PBEsol run on antiperovskite Co3SnC, +2.4% biaxial strain in the (001) plane finished: net spin moment = 0.35 μB/atom
LDA run on CaLi9Co2 in P6/mmm finished: net spin moment = 0.20 μB/atom
vdW-DF-cx run on CrFeCoNi in Pmm2 finished: net spin moment = 0.59 μB/atom; vs experiment: Fe0.25Co0.25Ni0.25Cr0.25 (alloy, Fm-3m): saturation moment per atom = 0.24 μB (5 K, SQUID magnetometry)
PBEsol run on Heusler TiCo2Mn in Fm-3m finished: net spin moment = 1.22 μB/atom
LDA+U run on CrSBr in Pmmn finished: net spin moment = 1.00 μB/atom; vs experiment: saturation moment per atom = 0.9167 μB (orthorhombic layered van der Waals, single crystal, in a saturating field, magnetization)
vdW-DF run on NiFe in P4/nmm finished: net spin moment = 1.57 μB/atom; vs experiment: NiFe (alloy, Fm-3m): saturation moment per atom = 1.64 μB (magnetic induction)
rVV10 run on WRe3Se5Te3 in P3m1 finished: net spin moment = 0.11 μB/atom
WC run on CdCoO3 in P4/mmm, at 8 GPa finished: net spin moment = 0.45 μB/atom
r2SCAN run on KLiMn3O6 in C2 (remark: doubtful: the run may have ended in a false, metastable or unconverged electronic or spin state) finished: net spin moment = 0.45 μB/atom
PBEsol run on Cu2SeSO8 in Amm2 finished: net spin moment = 0.17 μB/atom
LDA run on Ge2VPS5 in P3m1 finished: net spin moment = 0.20 μB/atom
WC run on InCrO3 in R3c, +2% biaxial strain in the (11-20) plane finished: net spin moment = 0.60 μB/atom
PBE+U run on Mn9Zn3O16 in C2 finished: net spin moment = 0.18 μB/atom
PBEsol run on Hf7V in P-6m2, on the lattice of Ti7V finished: net spin moment = 0.15 μB/atom
rev-vdW-DF2 run on VSi3C4 in P3m1 finished: net spin moment = 0.06 μB/atom
LDA (VWN) run on GdRuNiSi2 in I-4m2, +2.25% uniaxial strain along [001], other dimensions held finished: net spin moment = 1.41 μB/atom
PBE+U run on NaSrVO4 in Pnma finished: net spin moment = 0.00 μB/atom
PBE run on MnGeO4 in Cmmm (remark: not the ground state) finished: net spin moment = 0.50 μB/atom
PBEsol run on Fe5Pt2Ni3 in P2/m finished: net spin moment = 1.59 μB/atom
r2SCAN run on NaSrNiO3 in Cmce finished: net spin moment = 0.00 μB/atom
PBE+U run on Ba2SrMn6O15 in C2/m finished: net spin moment = 0.75 μB/atom
PBEsol run on MnNiP in P-62m finished: net spin moment = 0.74 μB/atom
r2SCAN run on wolframite NiWO4 finished: net spin moment = 0.33 μB/atom
LDA run on CdCl2-type NiCl2 finished: net spin moment = 0.00 μB/atom